1. CsLaCuF$_6$ in Imma: r2SCAN+U net magnetic moment 0.0 μB/atom
2. Ti$_5$Ir$_3$ in P4/mmm: r2SCAN meta-GGA nearest neighbours (Ti–Ir) 2.67 Å
3. SrYAuS$_3$ in P2$_1$/m: r2SCAN shifted to the HSE06 gap calculated onset above band gap 0.02 eV, onset of direct absorption at 10 per μm 3.32 eV, direct absorption at 589 nm 5.3 per μm, efficiency of an ideal solar cell 0.5 μm thick by direct absorption 20.9 %
4. K$_2$TlNpTe$_4$ in P2/m: r2SCAN+rVV10 volume 36 Å³/atom
5. Y4BiPSe2 in P2/m: r2SCAN+rVV10 width of hyperbolic range 0.22 eV, mean interband ε2 from 800 to 2500 nm 6.1
6. CuScSnSe$_3$ in Pnma: r2SCAN meta-GGA volume 24 Å³/atom
7. Pd$_4$PtCu$_3$ in Immm: r2SCAN meta-GGA mean interband ε2 from 800 to 2500 nm 62
8. Ni2Ta11Se8 in Pnnm: r2SCAN meta-GGA mean Bader basin volume (Ni) 14.5 Å³, mean Bader basin volume (Ta) 15.3 Å³, mean Bader basin volume (Se) 25.9 Å³
9. C$_{13}$H$_{15}$N$_5$O$_2$S in P$\bar{1}$: r2SCAN+rVV10 mean electron effective mass 13.00 m_e
10. BaSr3Cl8 in I4/mmm: r2SCAN+rVV10 shifted to the HSE06 gap refractive index at long wavelengths 1.70, electronic permittivity 2.88, refractive index at 589 nm 1.72, birefringence at long wavelengths 0.000, birefringence at 589 nm 0.000, Abbe number 49
11. DyPaMoO6 in P42nm: r2SCAN meta-GGA sizes of spin moments without 4f moments (with spin-orbit coupling, Mo) 1.03 μB, net spin moment without 4f moments (with spin-orbit coupling) 1.99 μB per formula unit
12. C$_6$H$_3$N$_5$O$_6$ in Pca2$_1$: r2SCAN+rVV10 nearest neighbours (C–H) 1.08 Å, nearest neighbours (O–N) 1.23 Å, nearest neighbours (C–N) 1.36 Å, nearest neighbours (N–N) 1.36 Å
13. Hf3PtC in Cmcm: r2SCAN meta-GGA states at the Fermi level per eV per atom of its element (Hf 5d) 0.58, states at the Fermi level per eV per atom of its element (Pt 5d) 0.21, states at the Fermi level per eV per atom of its element (C 2p) 0.077
14. α-AlF$_3$ in R$\bar{3}$c: GW (G₀W₀@r2SCAN) calculated least direct gap 13.74 eV, quasiparticle weight at valence top 0.84, quasiparticle weight at conduction bottom 0.91; vs measured: band gap 11.0 eV (approximate value)
15. ScSnTe in P4/nmm: HSE06 hybrid DFT calculated band gap 0.0 eV
16. SrNi$_2$In in Pmma: r2SCAN meta-GGA shear modulus 31.5 GPa, Young's modulus 80.0 GPa, Poisson ratio 0.27, density 6.67 g/cm³, hydrostatic bulk modulus 55.4 GPa, universal anisotropy index 1.6
17. La2Co3PtAs4 in P-4m2: r2SCAN meta-GGA states at the Fermi level per eV per atom of its element (La 5d) 0.36, states at the Fermi level per eV per atom of its element (La 4f) 0.081, states at the Fermi level per eV per atom of its element (Co 3d) 0.52, states at the Fermi level per eV per atom of its element (Pt 5d) 0.20, states at the Fermi level per eV per atom of its element (As 4s) 0.026, states at the Fermi level per eV per atom of its element (As 4p) 0.18
18. CaGaSiH in P3m1: r2SCAN meta-GGA volume 17 Å³/atom; vs measured: volume 17.26 Å³/atom (diffraction)
19. NaSr2ReN4 in P21/m: r2SCAN meta-GGA r2SCAN gap without the coupling 2.52 eV
20. V2Pd6Cu in Fmmm: r2SCAN meta-GGA largest spin moment within a sphere 1.53 μB
21. Sc5NbRu6 in Immm: r2SCAN meta-GGA bulk modulus 168 GPa
22. Ca$_2$VH$_6$ in Fm$\bar{3}$m: r2SCAN meta-GGA nearest neighbours (V–H) 1.79 Å, nearest neighbours (Ca–H) 2.58 Å
23. Ca2Mg3 in P4/mmm: r2SCAN meta-GGA width of hyperbolic range 0.00 eV, mean interband ε2 from 800 to 2500 nm 23
24. LaNi$_3$Zn$_2$ in P6/mmm: r2SCAN meta-GGA formation energy -0.3 eV/atom